* GaAlO₃ in R3c, neutral vacancy on the Ga sublattice (V_{Ga}), 40-atom cell: GGA-PBEsol total spin moment per cell 2.999 μB, largest local spin magnetic moment μ_spin 0.381 μB
* TiPO₄ in Cmcm: GGA-PBEsol a-axis length 5.468 Å, b 8.015 Å, c-axis lattice parameter 5.817 Å [measured: a = 5.298, b = 7.911, c = 6.347 Å (diffraction, on the paper's own axes)]
* Na3AgGe2S6 in P1: r²SCAN (remark: doubtful: the cell and its end members may not have kept one structure) energy of mixing ΔE_mix (reference states: Ag₂GeS₃ and Na₂GeS₃, both in space group Cmc21) 10.09 meV per atom
* CuI in P4/nmm, sheet, 1 layer: LDA ionization energy 4.89 eV [measured: CuI (F-43m): ionisation energy = 5.2 eV]
* ZnGeN₂ in P3m1, neutral antisite Zn on the Ge sublattice (Zn_{Ge}), 36-atom cell, from the pure elements: GGA-PBEsol defect formation energy 0.41 eV
* ordered Hf₀.₂₅Zr₀.₂₅Ti₀.₅Se₂ in P2/m, P incorporated on the Se sublattice (P_{Se}) (site 3 of 4), 1 in 16: PBE+D3(BJ) a-axis length 6.226 Å, b 3.593 Å, c-axis lattice parameter 11.79 Å, mean distance between the dopant and its 3 nearest neighbours 2.548 Å, change in average atomic volume -1.629 %
* Al₆As₂PSb₃ in Cm: GGA-PBEsol B0 62 GPa
* ZrTiN2Cl2 in P2/m: LDA+U me* 1.28 mₑ